Computed values

* A15 Nb3Si (space group Pm-3n): optB86b-vdW volume per atom 16.7 Å³ per atom [experiment: Nb3Si (Pm-3m): volume 18.79 Å³/atom (diffraction)]